First-principles data

Compound  Symmetry  System  Theory  Remark  Result  expt.
NaCl-type TbN  -  -  vdW-DF-cx  -  volume 15 Å³/atom  volume 15.01 Å³/atom (diffraction)
rock-salt CsH  Fm-3m  -  rVV10  -  elastic constant C33 30.0 GPa; elastic constant C44 5.0 GPa; elastic constant C66 5.0 GPa  -
demicheleite-(Br) (BiSBr)  -  -  vdW-DF-cx  -  volume 27 Å³/atom  volume 26.00 Å³/atom (diffraction)
delafossite AgInO2  R-3m  -  GGA-PBE  -  volume 15 Å³/atom  volume 14.63 Å³/atom (diffraction)
tetragonal V5Ge3  I4/mcm  -  HSE  -  lattice constant a 9.722 Å; lattice constant c 4.838 Å  a = 9.55, c = 4.83 Å (W5Si3 type)
TmPO4  I41/amd  -  B3LYP  without LO-TO splitting  top optical phonon 1055 cm-1  highest zone-centre phonon 1061 cm⁻¹ (295 K, micro-Raman)
triclinic Na2Be4(B2O5)(BO3)2  P1  -  r²SCANh  -  calculated band gap 6.6 eV  -
Heusler Co2FeGe  Fm-3m  -  B3LYP  -  lattice constant a 5.789 Å  a = 5.738 Å
C  Fd-3m  -  vdW-DF2  -  volume 6 Å³/atom  volume 5.67 Å³/atom (313 K, diffraction)
brucite (Mg(OH)2)  -  -  BLYP  of the electrons alone, at long wavelengths  refractive index 1.57; birefringence 0.00118  refractive index 1.58 (brucite, at 589 nm), size of the birefringence 0.021 (brucite, optically positive)
orthorhombic Cr7C3  Pnma  -  GGA-PBE  -  net moment 0.0 μB/atom  -
tetragonal LaCoGe3  I4mm  -  GGA-PBEsol  -  spin moment of Co 0.00 μB  -
tetragonal HgIn2Se4  I-4  structure relaxed with r2SCAN+rVV10  HSE06 with spin-orbit coupling  -  calculated least direct gap 1.30 eV  band gap 1.58 eV (experimental column of Table 2)
α-Fe2O3  R-3c  -  revPBE+D3  -  spin moment of Fe 3.35 μB  ordered moment 4.9 μB (hematite, for Fe, bulk)
chalcopyrite ZnGeAs2  I-42d  -  B3LYP  -  elastic constant C33 98.0 GPa; elastic constant C44 53.0 GPa; elastic constant C66 51.5 GPa  -
zincblende CdSe  -  -  HSE06+D3  -  calculated least direct gap 1.58 eV  band gap 1.7 eV (sphalerite, 300 K, direct)